Simulation summary

cubic aluminum nitride (F-43m) / DFT (LDA) / shear modulus (VRH average) 128.1 GPa / E_Hill 317.7 GPa / C11 297.9 GPa / C12 156.2 GPa / C44 190.4 GPa; vs experimental value: AlN (P63mc): shear modulus 135 GPa (isotropic average of measured elastic constants), Young's modulus 330 GPa (substrate ceramic)